{"formula": "C10H10Cl2CdN6O2", "sg": "P-1, #2", "case": "under biaxial strain of -1.2% in the (001) plane", "xc": "rVV10", "remark": "doubtful", "harmonic mean of the directional hole effective masses [m0]": 2.584}
{"formula": "Pt4Cu3AgAs8", "sg": "P-3m1, #164", "xc": "MACE-MPA-0 (machine-learned potential)", "mean atomic volume [Å^3/atom]": 18.2}
{"formula": "HfZr3Co4Pt4In4", "sg": "P-43m", "case": "spins parallel", "xc": "DFT (LDA)", "magnetization M [Bohr magnetons per atom]": 0.25}
{"formula": "γ′-Ni3Al", "xc": "rMS-RPBEl", "average DOS within approximately ±0.4 eV of the Fermi level [states/eV per atom]": 0.616, "DOS spin polarization near EF [%]": -43.22, "highest spin magnetic moment among all atomic sites [μ_B]": 0.328, "lab value": "ordered moment 0.075 μB (cubic Cu3Au type (L1_2), for Ni, magnetisation)"}